First-principles data

Formula  Space group  Case  expt.  Theory  Result
vacancy-ordered double perovskite cesium hexachlorostannate  -  -  optical gap 4.66 eV (diffuse reflectance)  HSE06@PBE  theoretical VBM–CBM gap 3.99 eV
TaTiTe$_4$  P$\bar{3}$m1, no. 164  -3% strain applied along the [11$\bar{2}$0] axis  -  PBE+D3(BJ)  density of states N(E) averaged over approximately E$_F$ ± 0.2 eV 0.609 states/eV per atom; elastic strain energy 6.883 meV/atom; uniaxial stress (+ tensile, − compressive) -2.724 GPa